DFT results

* Li3PSe3S [Cm]: DFT-PBEsol low-frequency dielectric constant 8
* beta-cadmium diphosphide: DFT (r2SCAN) mean atomic volume 23 Å3/atom [experimental value: volume 23.04 Å³/atom (diffraction)]